First-principles data

## ZrLi2TeO6 [R3], substitutional Nb impurity at the Te site, 1 in 4
DFT (PBE) results
unit cell dimension a: 5.230 Å
cell length c: 14.07 Å
mean dopant–neighbour distance over the 6 closest atoms: 1.998 Å
relative change in mean atomic volume: 0.628 %

## 2H-TaS2 [P63/mmc], sheet, 4 layers
PBE+D3(BJ) results
cleavage energy: 0.60 J m-2

## L12 PtNi3 [Pm-3m], (111) surface, 8.4 Å film
DFT (PBEsol) results
mean density of states in a window of roughly ±0.2 eV centred on E_F: 1.715 states/eV per atom
spin polarisation in the vicinity of the Fermi level: -75.51 %
largest on-site spin moment: 0.808 μ_B

## (100) Cd3S2Se surface [Imm2], 8.4 Å film
Stillinger-Weber (force field) results
surface formation energy: 0.87 J m-2

## LaB6 [Pm-3m], substitutional Sr impurity at the La site, 1 in 4
DFT (r2SCAN) results
remark: doubtful
substitution energy E_sub: 0.66 eV

## (11-20) In3P2As surface [P3m1], 8.4 Å film
SevenNet-l3i5 (machine-learned potential) results
surface formation energy: 0.51 J m-2

## GeSSe [P3m1], neutral Se vacancy (site 1 of 2), 24-atom cell, from the pure elements
SevenNet-l3i5 (machine-learned potential) results
remark: doubtful: it includes the strain energy of another functional's geometry
defect formation enthalpy ΔH_f: 0.31 eV

## InScZnO4 [R3m]
DFT-LDA results
computed band gap: 1.82 eV

## ordered Mo0.5W0.5N [P-6m2]
DFT (r2SCAN) results
mean atomic volume: 10.2 Å3/atom

## orthorhombic ZnSiN2 [Pna21]
HSE06@PBE results
computed band gap: 4.87 eV

## TiO2 [Pnma]
DFT (PBE) results
mean atomic volume: 17.1 Å3/atom
experiment: TiO2 (P42/mnm): volume 10.39 Å³/atom (300 K, diffraction)

## (110) Pb2OFCl surface [Cmme], 5.3 Å film
DFT (PBEsol) results
E_vac − E_CBM: 2.56 eV

## Al2InAs3 [I-4m2]
HSE06@PBE results
computed band gap: 1.79 eV

## Cd2MgSe3 [P3m1], substitutional S impurity at the Se site (next to 4 Cd), 1 in 12
PBE0@PBE results
computed largest spacing between adjacent energy levels near the Fermi level: 2.527 eV
computed E_LUMO − E_HOMO: 2.527 eV

## (001) Pt2Mo-type Ni2V surface, 11.3 Å film
DFT-LDA results
surface formation energy: 3.58 J m-2

## Ni3Si [Pm-3m], (111) surface, 8.0 Å film
RPBE results
remark: doubtful: it includes the strain energy of another functional's geometry
surface formation energy: 1.81 J m-2

## (111) antifluorite SnMg2 surface, 11.7 Å film
DFT (r2SCAN) results
E_vac − E_CBM: 2.97 eV

## PbMg3Ca4Ge4 [P-43m]
SevenNet-l3i5 (machine-learned potential) results
B_0: 44 GPa

## TaNbN2 [P-6]
DFT (PBE) results
mean atomic volume: 11.5 Å3/atom

## AlN, two-dimensional structure
hybrid DFT (HSE06) results
computed largest spacing between adjacent energy levels near the Fermi level: 4.116 eV
computed E_LUMO − E_HOMO: 4.116 eV

## TaTiCN [R3m], substitutional F impurity at the C site, 1 in 7
DFT (r2SCAN) results
mean density of states in a window of roughly ±0.4 eV centred on E_F: 0.356 states/eV per atom

## ZnGeAsP [I212121]
DFT (PBEsol) results
Voigt–Reuss–Hill shear modulus: 45.06 GPa
Hill Young's modulus E_H: 113.0 GPa
Poisson's ratio ν_H in the Hill approximation: 0.254
polycrystalline P-wave velocity: 5.327 km s⁻¹
polycrystalline transverse sound velocity: 3.060 km s⁻¹
elastic Debye temperature θ_D: 366.5 K

## (001) Al surface, 12.1 Å film
DFT (r2SCAN) results
electron work function: 4.27 eV
experiment: work function 4.41 eV (fcc, (001) face)

## TiThB4 [Cmmm], substitutional Hf impurity at the Th site, 1 in 4
DFT (r2SCAN) results
mean density of states in a window of roughly ±0.4 eV centred on E_F: 0.270 states/eV per atom